First-principles data

Q: What does DFT (PBEsol) give for Nb5Ir7 (space group Pmm2) (+3.6% biaxial strain in the (001) plane)?
A: The volume is 16.0 Å3/atom.

Task: estimate the MACE-MPA-0 (machine-learned potential) result for tetragonal Mo₄AlSn (space group I422, tetragonal).
Answer: volume 16.4 Å3/atom

Task: estimate the r2SCAN meta-GGA result for tetragonal RhCo₃Al₄ (space group P4/mmm, tetragonal) (+2.25% strain applied along the [001] axis).
Answer: volume 11.9 Å3/atom

Task: estimate the DFT (PBEsol) result for rhombohedral Cd₆HgS₇ (space group R3m, rhombohedral).
Answer: volume 24.9 Å3/atom

Task: estimate the r2SCAN meta-GGA result for chalcopyrite CdGeAs2 (space group I-42d).
Answer: volume 25.3 Å3/atom

Task: estimate the WC result for D019 Fe₃Ga (space group P6₃/mmc, hexagonal).
Answer: volume 11.8 Å3/atom
In experiments on Fe3Ga (Pm-3m), the volume is 12.45 Å³/atom (diffraction).

Q: What does PET-OMat-S (machine-learned potential) give for tetragonal V₃Ag₂ (space group I4/mmm, tetragonal)?
A: The volume is 15.3 Å3/atom.

Q: What does r2SCAN meta-GGA give for orthorhombic UCdO₄ (space group Cmmm, orthorhombic) (+0.8% strain applied along the [001] axis)?
A: The volume is 14.3 Å3/atom.
Measurements on unstrained UCdO4 (Cmmm) find a volume of 14.09 Å³/atom (diffraction).